DFT results

At the r2SCAN level, YCo2SiAs [Fmm2] shows a density of states N(E) averaged over approximately EF ± 0.4 eV of 0.491 states/eV per atom, a degree of spin polarisation around EF of 7.15 % and a maximum local spin moment of 0.798 μ_B.
At the LDA level, orthorhombic BaCaCdO3 [No. 63] shows an electron effective mass of 0.40 m_e.
According to r2SCAN, orthorhombic TaWRu4 [No. 65] has an average volume per atom of 15 Å³/atom.
At the PBEsol level, monoclinic ordered Hf0.5Zr0.5Au2CuZn2 [No. 12] (remark: doubtful: the cell and its end members may not have kept one structure) shows a ΔH_mix relative to ZrAu2CuZn2 (P-3m1) and HfAu2CuZn2 (P-3m1) of 0.414 meV atom⁻¹.
According to r2SCAN, orthorhombic HfSn3Zr4O2 [No. 69] has an average volume per atom of 20 Å³/atom.
According to r2SCAN, hexagonal ordered Cs0.5Rb0.5LaO2 [No. 187] (-1.5% biaxial strain parallel to (0001)) has a (0001) out-of-plane strain of 0.887 %.
At the r2SCAN level, trigonal ordered In0.25Ga0.75P0.75Sb0.25 [No. 156] ((11-20) in-plane biaxial strain of +1.6%, no out-of-plane cell relaxation) shows a mean nearest-neighbor separation of 2.453 Å, a minimum first-shell distance around Ga of 2.375 Å and a longest Ga–neighbour distance in the first coordination sphere of 2.698 Å.
At the r2SCAN level, chalcopyrite zinc germanium arsenide shows a volumetric mass density of 5.297 g cm⁻³, a mean nearest-neighbor separation of 2.446 Å, a lattice parameter a of 5.675 Å, a cell parameter along the c axis of 11.21 Å and a ⟨dNN⟩ (As site, 4-fold coordination) of 2.447 Å. Experimentally, it has a density of 5.32 g/cm³ (chalcopyrite) and a = 5.67, c = 11.14 Å (chalcopyrite).
According to r2SCAN, monoclinic ordered BaMg2Se2.5S0.5 [No. 5] has an average volume per atom of 26 Å³/atom.
According to PBEsol, Ba2BiSbO6 [R-3] (remark: without LO-TO splitting) has a highest Γ-point phonon frequency of 656 1/cm.
According to PET-MAD-S 1.6 (machine-learned potential), Nb2Ni3Co [R-3m] (at 2.5 GPa) (remark: without LO-TO splitting) has a highest Γ-point phonon frequency of 381 1/cm.
At the LDA level, trigonal AsSeCl [No. 156] (at 4 gigapascals) (remark: without LO-TO splitting) shows a highest Γ-point phonon frequency of 293 1/cm.
At the r2SCAN+D3(BJ) level, hexagonal NaAlPH [No. 186] (at 5 gigapascals) shows an orientationally averaged electronic relative permittivity εr,∞ of 5.455, a zero-frequency electronic refractive index (directional average) of 2.336 and a ne − no of -0.345.
According to r2SCAN, tetragonal Rb5KO2Te [No. 123] has an electron effective mass of 0.43 m_e.
According to PBEsol, tetragonal Zr2TiCu [No. 123] (+1% biaxial strain parallel to (100)) has a softest optical mode frequency at q = 0 (negative if unstable) of 112.9 1/cm.
According to AM05, FeNi4 [Immm] (+3% biaxial strain in the (100) plane, other dimensions held) has a density of states N(E) averaged over approximately EF ± 0.2 eV of 1.288 states/eV per atom, a degree of spin polarisation around EF of -73.81 % and a maximum local spin moment of 2.773 μ_B.
According to PBEsol, IrW3O8 [Immm] (remark: doubtful: the cells may differ in a second way, such as a distortion that only some of them made, so their differences needn't come from the stated change) has a maximum zone-centre vibrational frequency of the computational cell of 872.9 1/cm.
According to PBEsol, Ga2Al3O8 [C2/m] has a density of states N(E) averaged over approximately EF ± 0.4 eV of 0.384 states/eV per atom, a G_Hill of 80.39 GPa, a Hill Young's modulus EH of 210.2 GPa, a Poisson's ratio (Voigt–Reuss–Hill average) of 0.307, a polycrystalline longitudinal elastic wave velocity vl of 7.960 km/s and a transverse sound velocity vt of the polycrystalline aggregate of 4.201 km/s.
According to BEEF-vdW, rhombohedral Cu2In [No. 160] has an average volume per atom of 17 Å³/atom.
At the PET-OMAD-S (machine-learned potential) level, triclinic KYIn2I3Cl3 [No. 1] (remark: doubtful: the cell and its end members may not have kept one structure) shows a ΔH_mix relative to KYIn2Cl6 (R3) and KYIn2I6 (R3) of -2.699 meV atom⁻¹.
According to vdW-DF, Cd3ZnS3Te [R3m] has an average volume per atom of 28 Å³/atom.
At the WC level, orthorhombic Zn3Se2Te [No. 44] (remark: without LO-TO splitting) shows a highest Γ-point phonon frequency of 244 1/cm.
According to r2SCAN, orthorhombic Sc2InN3 [No. 71] has a softest optical mode frequency at q = 0 (negative if unstable) of 141.4 1/cm, a κl,avg (300 K) of 15.80 W/(m·K) and a mean κ_lat of the monoisotopic crystal at T = 300 K of 15.82 W/(m·K).
According to r2SCAN, orthorhombic PbHgSn2Se4 [No. 47] has a ΔEf of -0.4 eV atom⁻¹.
According to HSE06, trigonal Lu2O2Te [No. 164] (+0.5% biaxial strain parallel to (10-10)) has a softest optical mode frequency at q = 0 (negative if unstable) of 97.94 1/cm.
At the LDA level, CdAl4P4Se [R3m] shows an average volume per atom of 21 Å³/atom.
According to HSE06, orthorhombic ordered In0.25Al0.75 [No. 65] has an average volume per atom of 19 Å³/atom.
According to r2SCAN, Sc4BS3 [Cmmm] has a room-temperature resistivity of 20 micro-ohm cm.
According to PBEsol, Ca2MgO3 [P-3m1] has a Debye characteristic temperature from elastic data of 692.6 K.
According to HSE06, tetragonal Ni2InAuSn2 [No. 115] (at the lattice parameters of Cu2InAuSn2) has a computed E_gap of 0.0 eV.
According to AM05, tetragonal ScHfPtZn [No. 99] (remark: doubtful) has a density of states N(E) averaged over approximately EF ± 0.2 eV of 0.527 states/eV per atom and an avg. Fermi velocity vF of 3.801 10⁵ m/s.
At the r2SCAN level, ilmenite magnesium titanate shows a C44 of 89.14 GPa, a Poisson's ratio (Voigt–Reuss–Hill average) of 0.275, a polycrystalline longitudinal elastic wave velocity vl of 8.953 km/s, a transverse sound velocity vt of the polycrystalline aggregate of 4.991 km/s and a Debye characteristic temperature from elastic data of 762.3 K. Measurements on it find a longitudinal speed of sound of 8.38 km/s (ilmenite structure, polycrystal), a transverse speed of sound of 4.49 km/s (ilmenite structure, polycrystal) and a Debye temperature of 687 K (from elastic constants, from the density and sound velocities measured by Liebermann).